C4N5S3 (P21/c): theory against experiment

Volume. Calculations give 13.18 Å³/atom with r2SCAN+rVV10. In the lab it is 13.66 Å³/atom (293 K, diffraction).